{"formula": "W3Ta2Ti", "sg": "#10", "xc": "PBEsol", "D(E) averaged from about 0.2 eV below to about 0.2 eV above EF [states/eV per atom]": 1.001}
{"formula": "V2PbO6", "sg": "#12", "xc": "LDA", "computed band gap [eV]": 2.02, "expt.": "V2PbO6 (Pnma): band gap = 2.6 eV"}
{"formula": "4H-ZnS(11-20) surface", "case": "thickness t = 7.7 Å", "xc": "HSE06@PBE", "CBM depth below vacuum [eV]": 3.33, "expt.": "ZnS (phase not stated): electron affinity = 3.8 eV"}
{"formula": "Al6GaP7", "sg": "#8", "case": "mercury substituting for aluminum (site 3 of 6), site fraction 1/18", "xc": "r2SCAN", "computed largest gap near EF [eV]": 1.769, "computed E_gap (HOMO-LUMO) [eV]": 0.000}
{"formula": "TiSn2SiO8", "sg": "#71", "xc": "rigid-ion Morse (force field)", "polycrystalline shear modulus in the Voigt-Reuss-Hill approximation [GPa]": 120.7, "Young's modulus (Voigt–Reuss–Hill average) [GPa]": 309.8, "highest phonon frequency at q = 0 for the cell used in the calculation [cm⁻¹]": 918.5, "enthalpy of mixing ΔH_mix from the Cmmm end members SnSiO4 and SnTiO4 [meV/atom]": 18.42, "νH": 0.283, "longitudinal acoustic velocity (polycrystalline average) [km/s]": 8.337}
{"formula": "TiTaSi2", "case": "(100) film, ~10 Å thick, indexed on the ordered crystal's axes, outermost Ti replaced by Nb", "xc": "r2SCAN", "E_vac − EF [eV]": 4.06}
{"formula": "Ga2AlInAsSb3", "sg": "Cm", "xc": "r²SCAN+rVV10", "remark": "doubtful: it includes the strain energy of another functional's geometry", "ΔHf [eV per atom]": -0.24}
{"formula": "AgI", "sg": "#216", "xc": "PBE", "volume per atom [A^3/atom]": 36.6, "expt.": "volume = 34.31 Å³/atom (diffraction)"}
{"formula": "MoSeTe", "sg": "#156", "case": "sheet, 2-layer slab", "xc": "rev-vdW-DF2", "CBM depth below vacuum [eV]": 3.77}
{"formula": "rhombohedral CrBr3", "case": "sheet, thickness 1 layer", "xc": "TPSS", "magnetization M [μ_B/atom]": 0.75}
{"formula": "Hg3CdPb2Se2Te4", "sg": "#8", "xc": "LAK", "hole eff. mass (directional harmonic avg.) [m0]": 0.566}
{"formula": "epsilon-ZrH2", "sg": "I4/mmm", "case": "neutral H interstitial, 24-atom cell", "xc": "optB86b-vdW", "D(E) averaged from about 0.4 eV below to about 0.4 eV above EF [states/eV per atom]": 0.264}
{"formula": "ZnCa2N2", "sg": "#139", "xc": "optB88-vdW", "volume per atom [A^3/atom]": 16.2, "expt.": "volume = 16.26 Å³/atom (diffraction)"}
{"formula": "2H-InAs(10-10) surface", "case": "thickness t = 3.8 Å", "xc": "HSE06", "E_vac − E_VBM [eV]": 5.47, "expt.": "InAs (F-43m): ionisation energy = 5.3 eV (photoemission threshold)"}
{"formula": "Ge2Si3(001) surface", "sg": "#12", "case": "16.0 Å layer with hydrogen surface passivation", "xc": "AM05", "remark": "doubtful: it includes the strain energy of another functional's geometry", "surface energy referenced to the bulk and molecular H2 [J/m²]": 0.325}
{"formula": "InAlSc6N8", "sg": "#8", "xc": "PET-MAD-S 1.6 (machine-learned potential)", "bulk modulus B [GPa]": 201}
{"formula": "Al4YN5(100) surface", "sg": "#12", "case": "thickness t = 13.0 Å", "xc": "HSE06", "computed lowest direct band-gap energy E_dir [eV]": 1.686}
{"formula": "SnMg2SiN4", "sg": "#82", "xc": "PBEsol", "low-frequency dielectric constant": 9.4}
{"formula": "TiZrH2", "sg": "#47", "case": "neutral hydrogen vacancy defect, 32-atom supercell, referenced to the pure elements", "xc": "PBEsol", "formation energy [eV]": 1.23}
{"formula": "rutile GeO2", "case": "boron substituting for germanium, site fraction 1/8", "xc": "MACE-MPA-0+D3(BJ) (machine-learned potential)", "substitution energy [eV]": 1.46}
{"formula": "ZnGeN2", "sg": "P3m1", "case": "(11-20) surface, 6.4 Å film", "xc": "SevenNet-l3i5 (machine-learned potential)", "surface energy [J/m²]": 1.06}
{"formula": "Ge2Si", "sg": "C2/m", "case": "neutral Ge-on-Si antisite, under +0.5% of biaxial strain in the (001) plane ({311} on the underlying cubic axes), 36-atom cell, Ge-rich", "xc": "PBEsol", "remark": "doubtful", "formation energy [eV]": 0.05}
{"formula": "NiPt2Fe", "sg": "#123", "case": "aluminum substituting for nickel, doped with 25% aluminum", "xc": "rSCAN", "D(E) averaged from about 0.4 eV below to about 0.4 eV above EF [states/eV per atom]": 0.750, "degree of spin polarisation around EF [%]": -52.68, "total spin magnetic moment of the cell [Bohr magnetons]": 17.38, "largest atomic spin magnetic moment [Bohr magnetons]": 3.261}
{"formula": "NiAs-type SnCu", "sg": "P63/mmc", "case": "neutral Cu vacancy, 32-atom cell", "xc": "r²SCAN+D3(BJ)-ATM", "D(E) averaged from about 0.4 eV below to about 0.4 eV above EF [states/eV per atom]": 0.292}
{"formula": "Ca2SrPBi(110) surface", "sg": "#123", "case": "thickness t = 6.1 Å", "xc": "MACE-MPA-0 (machine-learned potential)", "surface energy [J/m²]": 0.41}
{"formula": "In2SeS", "case": "antimony substituting for selenium in a sheet, site fraction 1/8", "xc": "r2SCAN", "remark": "doubtful", "E_vac − E_VBM [eV]": 6.06}
{"formula": "BaTiO3", "sg": "Amm2", "xc": "PBEsol", "unit cell dimension a [angstrom]": 3.956, "b [angstrom]": 5.674, "c-axis length [angstrom]": 5.696, "expt.": "a = 3.99, b = 5.669, c = 5.682 Å (diffraction, on the paper's own axes)"}
{"formula": "tetragonal NaBH4(001) surface", "sg": "#137", "case": "thickness t = 11.6 Å", "xc": "PBEsol+D3(BJ)", "surface energy [J/m²]": 0.32}
{"formula": "MnB2", "sg": "P6/mmm", "case": "Zr substituting for Mn, 1 in 8", "xc": "PBE", "remark": "doubtful: it includes the strain energy of another functional's geometry", "substitution energy [eV]": -0.58}
{"formula": "2H-SnS2", "case": "sheet, thickness 1 layer", "xc": "HSE06@PBE", "computed band gap [eV]": 2.37, "expt.": "SnS2 (P-3m1): band gap = 2.27 eV (monolayer)"}
{"formula": "Ga2InAs3", "sg": "#44", "case": "silicon substituting for arsenic (next to 3 Ga and 1 In), site fraction 1/15", "xc": "vdW-DF-cx", "remark": "doubtful: it includes the strain energy of another functional's geometry", "substitution energy [eV]": 1.22}
{"formula": "covellite CuS", "sg": "#194", "case": "arsenic substituting for sulfur (4-fold site), doped with 5.56% arsenic", "xc": "PBE", "D(E) averaged from about 0.4 eV below to about 0.4 eV above EF [states/eV per atom]": 0.343}